Q: What does r²SCAN give for monoclinic ordered KTa0.5Nb0.5O3 (C2, No. 5)?
A: The atomic volume is 16 A^3/atom.

Task: estimate the LDA result for monoclinic MgZn2O3 (Cm, No. 8) (-0.75% (001) biaxial strain).
Answer: atomic volume 11 A^3/atom

Task: estimate the PET-OMat-S (machine-learned potential) result for trigonal Ru2RhNi (P3m1, No. 156).
Answer: atomic volume 13 A^3/atom

Q: What does r2SCAN+rVV10 give for tetragonal ordered Ti0.5Zr0.5GeO4 (I-4m2, No. 119)?
A: The atomic volume is 11 A^3/atom.

Q: What does MACE-MPA-0 (machine-learned potential) give for MnFeCoAl (F-43m)?
A: The atomic volume is 12 A^3/atom.

Task: estimate the PBEsol result for cubic IrSi (P2_13, No. 198).
Answer: atomic volume 13 A^3/atom
When IrSi (Pnma) is measured, the volume is 13.99 Å³/atom (diffraction).

Q: What does optB88-vdW give for beta-NaS (under 6 GPa pressure)?
A: The atomic volume is 19 A^3/atom.
As measured, NaS (R-3m) at ambient pressure has a volume of 26.23 Å³/atom (diffraction).

Task: estimate the SevenNet-l3i5 (machine-learned potential) result for cubic ordered Cd0.5Mg0.5V2O4 (F-43m, No. 216).
Answer: atomic volume 12 A^3/atom

Q: What does PET-OMAD-S (machine-learned potential) give for hexagonal SnO2 (P6_422, No. 181)?
A: The atomic volume is 23 A^3/atom.
Experiment gives SnO2 (P42/mnm) a volume of 11.92 Å³/atom (diffraction).

Q: What does PET-OMat-S (machine-learned potential) give for zincblende CdS?
A: The atomic volume is 26 A^3/atom.
When CdS (F-43m) is measured, the volume is 24.81 Å³/atom (diffraction).

Q: What does vdW-DF-C09 give for 3R-WS2 (R3m, No. 160) (-3.6% (0001) biaxial strain)?
A: The atomic volume is 17 A^3/atom.
In the lab, unstrained WS2 (R3m) shows a volume of 17.74 Å³/atom (diffraction).

Task: estimate the LAK result for B1 NaBr (-3.6% (001) biaxial strain).
Answer: atomic volume 24 A^3/atom
Experiment gives unstrained NaBr (Fm-3m) a volume of 26.65 Å³/atom (305 K, diffraction).

Q: What does r²SCAN give for cubic Ga2Cu (Fm-3m, No. 225)?
A: The atomic volume is 16 A^3/atom.
When Ga2Cu (P4/mmm) is measured, the volume is 15.59 Å³/atom (diffraction).

Q: What does SevenNet-l3i5+D3(BJ) (machine-learned potential) give for trigonal Ga2AlN3 (P3m1, No. 156) (-0.75% (0001) biaxial strain)?
A: The atomic volume is 11 A^3/atom.

Q: What does PBE+D3 give for monoclinic BiSb (P2_1/m, No. 11)?
A: The atomic volume is 34 A^3/atom.

Q: What does PW91 give for tetragonal RuO2 (P4_2/mnm, No. 136) (uniaxially strained by +1% along [001])?
A: The atomic volume is 11 A^3/atom.
When unstrained RuO2 (P42/mnm) is measured, the volume is 10.45 Å³/atom (diffraction).

Q: What does r2SCAN+D3(BJ) give for PbSnI6 (R3) (-2.4% uniaxial strain along [11-20])?
A: The atomic volume is 42 A^3/atom.

Task: estimate the PBE result for Co4SiGe3 (R3).
Answer: atomic volume 12 A^3/atom

Q: What does PBEsol give for AuAgZn2 (Fm-3m) (+2.4% biaxial strain in the (001) plane)?
A: The atomic volume is 15 A^3/atom.
Experiment gives unstrained AuAgZn2 (Fm-3m) a volume of 15.60 Å³/atom (diffraction).

Task: estimate the r²SCAN result for orthorhombic Ni3Cu3Si2 (Pmm2, No. 25).
Answer: atomic volume 11 A^3/atom

Q: What does SevenNet-l3i5 (machine-learned potential) give for trigonal CaZn3O4 (P3m1, No. 156)?
A: The atomic volume is 14 A^3/atom.

Task: estimate the r²SCAN result for rhombohedral Ti5RuAlC3 (R3m, No. 160) (uniaxially strained by +3% along [0001]).
Answer: atomic volume 13 A^3/atom

Task: estimate the SevenNet-l3i5 (machine-learned potential) result for tetragonal KFeBr4 (P4/mmm, No. 123).
Answer: atomic volume 33 A^3/atom

Task: estimate the PBE result for tetragonal Pb2ZrSnO6 (P4/mmm, No. 123) (under 2.5 GPa pressure).
Answer: atomic volume 14 A^3/atom